DFT results

- Cd2InBiO6 [R3]: MACE-MPA-0 (machine-learned potential) mean atomic volume 13.9 Å^3/atom
- Cd2ZnSe3 [I-4m2, No. 119]: GGA-PBEsol calculated band-gap energy 0.62 eV; vs measured: Cd2ZnSe3 (alloy, P63mc): band gap 1.99 eV (295 K, photoluminescence)
- LuScSe2 [R3m, No. 160]: r²SCAN ρ × λ parallel to the c axis 52.78 10⁻¹⁶ Ω m²
- HfTi3Si2C6 [P3m1, No. 156]: GGA-PBEsol (remark: without LO-TO splitting) highest phonon wavenumber at q = 0 (without LO–TO splitting) 790 1/cm
- Ti4Ni4In2SbP [I-4, No. 82]: r²SCAN calculated band-gap energy 0.53 eV
- AuCuGa2O4 [P-6m2, No. 187]: WC (remark: doubtful: the gap is so narrow that the bands may be inverted) direction-averaged hole mass m_h (harmonic mean) 0.483 m0
- Hg6BeS2Se5 [R3m, No. 160]: MACE-MPA-0+D3(BJ) (machine-learned potential) bulk elastic modulus 52 GPa
- MgSc2HfO6 [R-3]: r²SCAN-L mean atomic volume 12.0 Å^3/atom
- CdSiPBi [I212121, No. 24]: B3PW91 (remark: doubtful: the run may have ended in a false, metastable or unconverged electronic or spin state) calculated direct band gap 0.146 eV
- CdIn2Se2Te2 [C2, No. 5]: GGA-PBEsol transverse elastic wave velocity in the polycrystal 1.594 km/s, Debye characteristic temperature from elastic data 167.5 K
- KCuCdS2 [Cmme, No. 67]: GGA-PBEsol (remark: doubtful) direction-averaged hole mass m_h (harmonic mean) 1.127 m0
- ordered CaBr3.5Cl0.5 [P1, No. 1]: PET-MAD-S 1.6 (machine-learned potential) bulk elastic modulus 17 GPa
- ZrCoCuZn [F-43m, No. 216]: r²SCAN wavenumber of the lowest-lying optical phonon at the Brillouin zone centre (negative if imaginary) 156.6 1/cm
- RuAl2 [I4/mmm, No. 139], +0.75% uniaxial strain along [001]: GGA-PBEsol wavenumber of the lowest-lying optical phonon at the Brillouin zone centre (negative if imaginary) 248.0 1/cm
- Ta [Im-3m]: LDA electronic density of states near the Fermi level (within about 0.4 eV) 1.300 states/eV per atom
- MgZn2Se2Te [Imm2, No. 44]: GGA-PBEsol (remark: without LO-TO splitting) highest phonon wavenumber at q = 0 (without LO–TO splitting) 279 1/cm
- Pt8AgAu [P2/m, No. 10]: GGA-PBEsol mean atomic volume 15.3 Å^3/atom
- WPtAl [P4/nmm, No. 129]: SCAN+rVV10 calculated band-gap energy 0.00 eV
- rhombohedral barium titanium oxide, -0.8% uniaxial strain along [1-100]: ωB97X calculated direct band gap 8.962 eV; vs measured: unstrained BaTiO3 (P4mm): smallest direct gap 3.05 eV (298 K, optical absorption)
- Sc4LiMg [P-1, No. 2]: r²SCAN+D3(BJ) (remark: doubtful: the cells may differ in a second way, such as a distortion that only some of them made, so their differences needn't come from the stated change) electronic density of states near the Fermi level (within about 0.4 eV) 1.129 states/eV per atom, formation energy referenced to the Cmcm phases of Sc2Mg and Sc2Li -1.214 meV/atom
- ordered YSb0.5As0.5 [P4/mmm, No. 123]: MS-PBEl formation energy referenced to the Fm-3m phases of YSb and YAs 55.28 meV/atom
- TaWGe2Si2 [C2/m, No. 12]: vdW-DF3-opt2 electronic density of states near the Fermi level (within about 0.2 eV) 0.264 states/eV per atom
- RbAu3Te2 [P-3m1]: r²SCAN crystal density 7.560 g cm⁻³, mean distance to the closest neighbouring atom 2.819 angstrom, a-axis length 6.351 angstrom, lattice constant c 5.858 angstrom, average nearest-neighbor distance at the 6-coordinate Au site 2.990 angstrom
- Sr2Ir2AlSi [P4mm, No. 99], -3% biaxial strain in the (001) plane: r²SCAN mean atomic volume 24.1 Å^3/atom